First-principles data

[GGA-PBE] Ba2ZrTiO6 (space group P4mm): ΔHf = -3.19 eV atom⁻¹
[GGA-PBE] InSc2Y2N5 (space group C2/m): ΔHf = -1.33 eV atom⁻¹
[GGA-PBEsol] SnTi2GeO8 (space group P-1): ΔHf = -2.41 eV atom⁻¹
[r²SCAN+rVV10] SnGeBi4Te8 (space group C2/m), sheet, 1 layer: ΔHf = -0.19 eV atom⁻¹
[GGA-PBE] GeSiO4 (space group Cmmm): ΔHf = -2.04 eV atom⁻¹
[MACE-MPA-0 (machine-learned potential)] ReMoS4 (space group Pmma) (remark: doubtful: it includes the strain energy of another functional's geometry): ΔHf = -0.60 eV atom⁻¹
[GGA-PBE] ScLa3 (space group P6_3/mmc) (remark: doubtful: it includes the strain energy of another functional's geometry): ΔHf = 0.11 eV atom⁻¹
[PET-MAD-S 1.6+D3(BJ) (machine-learned potential)] WMoSe2Te2 (space group Imm2): ΔHf = -0.43 eV atom⁻¹
[GGA-PBE] SrAg2AlSb (space group I4mm) (remark: doubtful: it includes the strain energy of another functional's geometry): ΔHf = -0.38 eV atom⁻¹
[GGA-PBE] FeCrV2 (space group P4/mmm) (remark: doubtful: it includes the strain energy of another functional's geometry): ΔHf = -0.15 eV atom⁻¹
[MACE-MPA-0+D3(BJ) (machine-learned potential)] CuMgO2 (space group P2_1/m): ΔHf = -1.75 eV atom⁻¹
[rVV10] Bi3Sb5S6Se6, nanosheet: ΔHf = -0.29 eV atom⁻¹
[DFT-LDA] BaSi (space group Cmcm): ΔHf = -0.58 eV atom⁻¹ [measured: formation enthalpy = -100 kJ/mol (give or take 0.03, by Knudsen effusion)]
[MACE-MPA-0 (machine-learned potential)] GaInO2 (space group P3m1) (remark: doubtful: it includes the strain energy of another functional's geometry): ΔHf = -1.41 eV atom⁻¹
[DFT-LDA] Ni4GeSi3 (space group Amm2) (remark: doubtful: it includes the strain energy of another functional's geometry): ΔHf = -0.47 eV atom⁻¹
[DFT-LDA] Ga2InAs2Sb (space group P3m1) (remark: doubtful: it includes the strain energy of another functional's geometry): ΔHf = -0.15 eV atom⁻¹
[PET-MAD-S 1.6 (machine-learned potential)] PbSiGe2 (space group R3m): ΔHf = 0.22 eV atom⁻¹
[SevenNet-0 (machine-learned potential)] ReTa3S4Te4 (space group Pm) (remark: doubtful: it includes the strain energy of another functional's geometry): ΔHf = -0.62 eV atom⁻¹
[GGA-PBE] HfCo2Si2 (space group I4/mmm) (remark: doubtful: it includes the strain energy of another functional's geometry): ΔHf = -0.70 eV atom⁻¹
[GGA-PBEsol] SnGeS2Se2, nanosheet (remark: doubtful: it includes the strain energy of another functional's geometry): ΔHf = -0.26 eV atom⁻¹
[PET-OMat-S (machine-learned potential)] Pt2SnSe6 (space group R-3) (remark: doubtful: it includes the strain energy of another functional's geometry): ΔHf = -0.37 eV atom⁻¹
[r²SCAN+D4] Sb2SeTe2 (space group R3m), sheet, 1 layer (remark: doubtful: it includes the strain energy of another functional's geometry): ΔHf = -0.11 eV atom⁻¹
[PET-OMat-S (machine-learned potential)] Na2Cs2PBr (space group P4mm): ΔHf = -0.78 eV atom⁻¹
[r²SCAN+rVV10] TiSiO4 (space group P2): ΔHf = -3.12 eV atom⁻¹
[r²SCAN] Tl3AsSe2S (space group Cm): ΔHf = -0.39 eV atom⁻¹
[SevenNet-0 (machine-learned potential)] GdNaSSe (space group R3m): ΔHf = -1.78 eV atom⁻¹
[DFT-LDA] Hf3S4Se2 (space group Cm) (remark: doubtful: it includes the strain energy of another functional's geometry): ΔHf = -1.57 eV atom⁻¹
[PET-OMat-S (machine-learned potential)] CoPd (space group Pmmn): ΔHf = 0.04 eV atom⁻¹
[PET-OMat-S (machine-learned potential)] CuAl2 (space group P-3m1): ΔHf = -0.10 eV atom⁻¹ [measured: CuAl2 (I4/mcm): formation enthalpy = -9.75 kcal/mol, or -0.141 eV/atom (298 K)]
[GGA-PBE] Ta6SnSb (space group Pm-3): ΔHf = -0.06 eV atom⁻¹
[GGA-PBEsol] Pd2NiCoSi8 (space group Pmmm): ΔHf = -0.41 eV atom⁻¹
[r²SCAN] La4HfZr2O12 (space group R-3) (remark: doubtful: it includes the strain energy of another functional's geometry): ΔHf = -3.84 eV atom⁻¹